First-principles data

Compound & Space group & Case & measured & Functional & Result \\
\hline
antifluorite Li2Se & Fm-3m & +1.6% uniaxial strain along [001], other dimensions held & - & PET-OMAD-S (machine-learned potential) & energy relative to the unstrained cell 0.903 meV/atom; uniaxial stress, positive in tension 1.029 GPa \\
C$_{3}$Ti$_{2}$V & I4/mmm & - & - & DFT-PBEsol & elastic constant C33 610.8 GPa; elastic constant C44 187.9 GPa; Drude plasma energy (mean over directions) 4.470 eV; Drude plasma energy (in the basal plane) 4.367 eV; Drude plasma energy (along c) 4.670 eV; resistivity times mean free path, ρλ (mean over directions) 11.64 10⁻¹⁶ Ω m² \\
Ag$_{3}$LiMg$_{2}$ & P$\bar{3}$m1 & - & - & DFT-PBEsol & volume 16.9 Å³/atom \\
L12 Rh$_{3}$Ti & - & - & volume 13.96 Å³/atom (diffraction) & DFT (LDA) & volume 13.5 Å³/atom \\
alpha-C$_{2}$La & - & +2.4% (001) biaxial strain & - & DFT-PBEsol & resistivity times mean free path, ρλ (in the basal plane) 15.08 10⁻¹⁶ Ω m²; resistivity times mean free path, ρλ (along c) 9.620 10⁻¹⁶ Ω m²; energy relative to the unstrained cell 12.44 meV/atom; mean in-plane stress, positive in tension 4.764 GPa \\
CuIr & P$\bar{3}$m1 & - & - & SevenNet-0 (machine-learned potential) & volume 13.5 Å³/atom \\
CLi & Immm & at 8 gigapascals & - & TASK & theoretical band gap 3.82 eV \\
rock-salt HLi & - & - & shear modulus 35 GPa (polycrystal, 298 K, 7Li isotope, ultrasound), Young's modulus 79.3 GPa (polycrystal, 298 K, 7Li isotope, Voigt average of single-crystal constants, ultrasound), C11 67.5 GPa (NaCl type, single crystal, 298 K, 7Li isotope, ultrasonic), C12 15 GPa (single crystal, ultrasonic), C44 46.37 GPa (single crystal, 298 K, 7Li isotope, adiabatic), Poisson's ratio 0.089 (polycrystal, 298 K, 7Li isotope, Voigt average of single-crystal constants, ultrasound) & PET-OMAD-S (machine-learned potential) & shear modulus (Hill average) 37.61 GPa; Young's modulus (Hill average) 84.48 GPa; elastic constant C11 87.06 GPa; elastic constant C12 12.54 GPa; elastic constant C44 37.84 GPa; Poisson's ratio (Hill average) 0.123 \\